[PBEsol] Al8 Mo3 (C2/m), Mo-site W (WMo) (11-fold site), on 1 of 9 sublattice sites: substitution energy = 0.6 eV
[PBEsol] orthorhombic YFeO3 (Pnma): volume = 10 Å³ per atom; vs experimental value: volume = 11.19 Å³/atom (diffraction)
[r2SCAN+D4] anhydrous lithium hydroxide (P4/nmm), neutral vacancy on the O sublattice (VO), vs. pure elements, 24 atoms/cell: formation energy = 4.4 eV
[r2SCAN] Co3 Fe1 Pd2(10-10) (P-3m1), 9.0 Å slab: mean distance to the nearest neighbour = 2.432 Å, distance between the film's outermost nuclei = 8.677 Å, shortest distance between two atoms = 2.336 Å
[r2SCAN] Y3PtAl3Si2 (P-62m), (10-10) surface, 11.8 Å film (remark: doubtful): density of states within about 0.2 eV of the Fermi level = 0.271 states/eV per atom
[r2SCAN+rVV10+SOC] Sc7Hf2 (P-31m): density of states within about 0.4 eV of the Fermi level = 1.487 states/eV per atom
[LAK] RhB (P63/mmc): density of states within about 0.4 eV of the Fermi level = 0.120 states/eV per atom
[PBEsol] LaPd2Al4Si (P4/nmm), Cu substituting for Pd (5-fold site), 1 in 8: density of states within about 0.4 eV of the Fermi level = 0.356 states/eV per atom
[PBEsol] barium hydride nitride (P-3m1): volume = 22 Å³ per atom; vs experimental value: Ba2NH (R-3m): volume = 23.97 Å³/atom (293 K, diffraction)
[HSE06] O6 Sn1 Sr4 (R-3c), neutral interstitial H atom (H(i)), vs. pure elements, 44 atoms/cell (remark: doubtful: it includes the strain energy of another functional's geometry): formation energy = 2.2 eV
[r2SCAN] Sr2Pt2Al3 (C2/m), (001) surface, 12.9 Å film: surface energy = 1.0 J/m²
[r2SCAN+SOC] Ti3Pd4 (I4/mmm), (101) surface, 9.6 Å film: density of states within about 0.2 eV of the Fermi level = 0.710 states/eV per atom
[r2SCAN] Nb4Mo3Ru2 (P-3m1), (10-10) surface, 7.7 Å film: work function = 3.9 eV
[HISS] Hg1 P2(0 0 1) (P43212), 9.8 Å slab (remark: doubtful: it includes the strain energy of another functional's geometry): surface energy = 0.4 J/m²
[HSEsol] As1 Cu2 Sb1 Sr1(1 0 0) (P4/nmm), 6.6 Å slab: work function = 4.2 eV
[PBEsol] Ga2 Sr5(1 0 0) (C2/c), 9.0 Å slab: density of states within about 0.2 eV of the Fermi level = 1.124 states/eV per atom
[PBEsol] Al3B3P4As2 (Cm), In substituting for B (next to 1 As and 3 P), 1 in 6: substitution energy = -0.4 eV
[r2SCAN] Ba4SbSe2Br (I4/mmm), P substituting for Se, 1 in 8: theoretical widest gap near the Fermi level = 0.956 eV, theoretical gap between filled and empty levels = 0.000 eV
[r2SCAN] CaGeO3 perovskite (Pnma), K substituting for Ca, 12.5% K: lattice constant a = 5.286 Å, lattice constant b = 7.476 Å, lattice constant c = 5.287 Å, mean distance from the doped site to its 8 nearest neighbours = 2.626 Å, change in volume per atom = 0.874 %
[r2SCAN] C3 Si1 V6 (P21/m), neutral vacancy on the vanadium sublattice (v(V)) (site 3 of 6), periodic cell with 40 atoms: density of states within about 0.4 eV of the Fermi level = 0.585 states/eV per atom
[r2SCAN] C3 Hf1 O2 Zr5 (Cm): density of states within about 0.4 eV of the Fermi level = 0.282 states/eV per atom, shear modulus (Hill average) = 118.7 GPa, Young's modulus (Hill average) = 295.7 GPa, energy of mixing from Zr6C3O2 and Hf6C3O2 in the C2/m structure = -2.674 meV/atom, Poisson's ratio (Hill average) = 0.246, longitudinal speed of sound in a polycrystal = 6.740 km/s
[r2SCAN] Fe3 Mn1 Pd1 Pt1 (Pmm2): lattice constant a = 2.720 Å, lattice constant b = 3.837 Å, lattice constant c = 7.900 Å, density = 10.55 g/cm³, mean distance to the nearest neighbour = 2.591 Å, shortest distance between two atoms = 2.574 Å
[r2SCAN+rVV10] Al3 Co1 Cu2 Hf2 Zr1(1 1 0) (Amm2), 3.7 Å slab (remark: doubtful: it includes the strain energy of another functional's geometry): surface energy = 2.4 J/m²
[WC] La2 Mg4 Pd1 Pt1(0 1 0) (Amm2), 6.4 Å slab: density of states within about 0.2 eV of the Fermi level = 0.725 states/eV per atom
[PBEsol] C1 Hf2 N1 Zr2 (Cmmm), N-site Se (SeN), on 1 of 4 sublattice sites: substitution energy = 3.0 eV
[PBEsol] CaMg2S3 (P-3m1): theoretical band gap = 2.7 eV
[MS1] NaCl-type tin(II) selenide, Sn-site Nb (NbSn), on 1 of 16 sublattice sites: net spin moment of the cell = 3 μB, largest spin moment on one atom = 1.925 μB
[r2SCAN] N6 Sr1 (Fddd), neutral interstitial O atom (O(i)), 56-atom cell, N-rich growth conditions: formation energy = 0.9 eV
[PBEsol] Cl1 I2 Li3 (Imm2): bulk modulus = 19 GPa
[r2SCAN+D3(BJ)] Te12 Ti3 Zr1 (Cm): density of states within about 0.4 eV of the Fermi level = 0.316 states/eV per atom, energy of mixing from ZrTe3 and TiTe3 in the P21/m structure = 6.779 meV/atom
[r2SCAN+rVV10] Ga2 Hf1 Zr1(0 0 1) (I-4m2), 10.1 Å slab: work function = 3.1 eV
[HSE12s] Co7 Ge6 Zr4 (Im-3m): density of states within about 0.4 eV of the Fermi level = 0.547 states/eV per atom